| crystal | symmetry | case | functional | remark | result | measured |
|---|---|---|---|---|---|---|
| Ga2Al3N3As2 | Imm2 | - | r²SCAN | - | calculated band gap 0.0 eV | - |
| BaPd3Au2 | P6/mmm | - | MS-B86bl | - | volume 20 Å³ per atom | - |
| Mo3 Nb2 Ru4 | P$\bar{3}$m1 | - | HSE06 | doubtful: it includes the strain energy of another functional's geometry | formation energy 0.0 eV per atom | - |
| Cu2 Mg1 Si2 Sr1 | P$\bar{3}$m1 | - | PBEsol | - | elastic constant C33 109.9 GPa; elastic constant C44 42.79 GPa; Poisson's ratio (Hill average) 0.225; longitudinal speed of sound in a polycrystal 5.654 km/s; transverse speed of sound in a polycrystal 3.370 km/s; elastic Debye temperature 425.1 K | - |
| Pb2 S3 Se1 Sn2 | R$\bar{3}$m | -4.5% uniaxial strain along [0001], other dimensions held | MACE-MPA-0 (machine-learned potential) | - | energy relative to the unstrained cell 11.14 meV/atom; uniaxial stress, positive in tension -2.966 GPa | - |
| Ge1 O4 Zn2 | I$\bar{4}$2m | - | r²SCAN | - | static dielectric constant 7 | Ge1 O4 Zn2 (R-3): static permittivity 7.02 (polycrystal, infrared dispersion analysis) |
| C1 Mn3 Zn1 | Pm$\bar{3}$m | - | HISS | - | calculated band gap 0.0 eV | - |
| CaBeSe2 | I-42d | - | PBEsol | - | formation energy -1.2 eV per atom | - |
| Ag2 Al4 Cu1 Rh1 | P3m1 | - | HSE06 | without LO-TO splitting | highest zone-center phonon 353 cm⁻¹ | - |
| LaPtAsF | P4/nmm | - | PBEsol | - | bulk modulus 117 GPa | - |
| Ca3ZnO | Pm-3m | - | r²SCAN | - | density of states within about 0.2 eV of the Fermi level 0.555 states/eV per atom; Drude plasma energy (mean over directions) 4.019 eV; resistivity times mean free path, ρλ (mean over directions) 16.48 10⁻¹⁶ Ω m² | - |
| ScCo2B2 | Fddd | - | PBEsol | doubtful: it relaxed to a cell whose proportions differ from the given one's by over 8% | calculated band gap 0.0 eV | - |